Benchmark for C6H8MnN8O4 (Pnnm)

Volume
- calculated, r2SCAN+rVV10: 10.47 Å³/atom
- measured: 10.92 Å³/atom (293 K, diffraction)